DFT results

According to r²SCAN, CoNi$_3$Ge$_8$ (space group Pm$\bar{3}$m, cubic) has a calculated VBM–CBM gap of 0.00 eV. According to HSE06, BaSr15Sc32O64 (space group Fmm2) has a calculated VBM–CBM gap of 4.45 eV. According to HSEsol, RhBi7Ag8K8Cl40 (space group P-1, no. 2) has a calculated VBM–CBM gap of 3.01 eV. Experiment gives ZnO (P63mc) a band gap of 3.4 eV (wurtzite, 300 K). At the r²SCANh level, zinc monoxide shows a calculated VBM–CBM gap of 2.15 eV. According to r²SCAN+rVV10, LaCuTeS (space group P2$_1$/c, monoclinic) has a calculated VBM–CBM gap of 0.65 eV. At the HSE06 level, TaXe$_8$I$_7$F$_{56}$ (space group I4, tetragonal) shows a calculated VBM–CBM gap of 4.71 eV. According to r²SCAN+rVV10, Er2TeS2 (space group Immm) (remark: 4f levels left out) has a calculated VBM–CBM gap of 2.07 eV. According to HSE06, In2SbP (space group P-4m2) has a calculated VBM–CBM gap of 0.39 eV. According to HSE06, LiAgGa$_2$Te$_4$ (space group I$\bar{4}$, tetragonal) has a calculated VBM–CBM gap of 1.98 eV. According to HSE06, Y$_3$GaTe$_2$ (space group C2/m, monoclinic) has a calculated VBM–CBM gap of 0.00 eV. According to HSE06, Cu$_2$CdSnSe$_2$S$_2$ (space group Fmm2, orthorhombic) has a calculated VBM–CBM gap of 0.86 eV. At the HSE06 level, Na$_3$LaTa$_4$O$_{12}$F$_2$ (space group R$\bar{3}$m, rhombohedral) shows a calculated VBM–CBM gap of 5.22 eV. Measurements on PbGeO3 (phase not stated) find an optical gap of 3.94 eV (powder, nanostructure, flower-like microstructures of nanorods 100-300 nm wide, optical absorption edge). According to DD-RSH-CAM with spin-orbit coupling, lead metagermanate (space group R$\bar{3}$, rhombohedral) has a calculated VBM–CBM gap of 4.91 eV. Experimentally, CoAsS (Pca21) has a band gap of 0.6 eV (cobaltite, 298 K). At the HSE06 level, cobalt arsenide sulfide (space group Pca2$_1$, orthorhombic) shows a calculated VBM–CBM gap of 1.77 eV. Experimentally, CuInTe2 (I-42d) has a band gap of 0.95 eV. At the HSE06 level, chalcopyrite copper indium ditelluride shows a calculated VBM–CBM gap of 0.98 eV. According to HSEsol, LiCu11Nb4Te16 (space group I-42m) has a calculated VBM–CBM gap of 1.53 eV. At the r²SCAN+rVV10 level, Pd$_3$Bi$_2$S$_2$ (space group C2/m, monoclinic) shows a calculated VBM–CBM gap of 0.00 eV. At the HSE06 level, Ba$_4$Bi$_2$O (space group I4mm, tetragonal) shows a calculated VBM–CBM gap of 1.11 eV. According to HSE06, spinel cadmium aluminum oxide has a calculated VBM–CBM gap of 4.49 eV. According to DD-r²SCANH, BeNi$_7$C$_{32}$O$_{32}$ (space group R3, rhombohedral) has a calculated VBM–CBM gap of 3.89 eV. At the HSE06+D3 level, GeSb$_2$S$_4$ (space group R$\bar{3}$m, rhombohedral) shows a calculated VBM–CBM gap of 0.61 eV. According to DD-r²SCANH with spin-orbit coupling, In$_5$As$_3$S$_3$ (space group Cm, monoclinic) has a calculated VBM–CBM gap of 1.67 eV. According to HSE06, In$_8$Sb(AsF$_6$)$_7$F$_6$ (space group R$\bar{3}$, rhombohedral) has a calculated VBM–CBM gap of 4.35 eV. According to HSE06, Y$_3$BiO$_6$ (space group R$\bar{3}$, rhombohedral) has a calculated VBM–CBM gap of 3.84 eV. According to HSE06, Cs$_2$Hg$_2$NiBr$_8$ (space group C2/m, monoclinic) has a calculated VBM–CBM gap of 3.02 eV. Experiment gives Li2O2 (P63/mmc) an optical gap of 3.0 eV (powder, 295 K, UV/Vis diffuse reflectance). At the r²SCAN level, hexagonal dilithium peroxide (space group P6$_3$/mmc, hexagonal) shows a calculated VBM–CBM gap of 2.83 eV. In experiments on AgSbS2 (C2/c), the band gap is 1.7 eV (miargyrite). At the GW (G0W0@r²SCAN) level, α-silver antimony disulfide (space group C2/c, monoclinic) (start: r²SCAN) shows a calculated VBM–CBM gap of 2.03 eV. At the DD-RSH-CAM with spin-orbit coupling level, Ag$_2$BeSnS$_4$ (space group I$\bar{4}$2m, tetragonal) shows a calculated VBM–CBM gap of 1.85 eV. At the HSE06 level, CsCd$_4$As$_3$ (space group P4/mmm, tetragonal) shows a calculated VBM–CBM gap of 0.83 eV. Measurements on MgTiO3 (R-3) find a band gap of 3.7 eV (geikielite). According to HSEsol, geikielite (magnesium titanium trioxide) has a calculated VBM–CBM gap of 5.40 eV. At the HSE06 level, Sc$_{16}$Ge$_{15}$RuO$_{56}$ (space group R$\bar{3}$m, rhombohedral) shows a calculated VBM–CBM gap of 2.72 eV. According to r²SCAN, Pt$_{15}$AlSi$_{24}$ (space group P3m1, trigonal) has a calculated VBM–CBM gap of 0.00 eV.